Calculations on CsCu2I3 [Cmcm] with PET-OMAD-S (machine-learned potential) yield an average volume per atom of 33.5 Å^3/atom. Measurements on it find a volume of 34.94 Å³/atom (diffraction).
Calculations on HfMoO₅ [Pmn2₁] with LDA (remark: doubtful) yield a direction-averaged hole mass mh (harmonic mean) of 5.021 mₑ.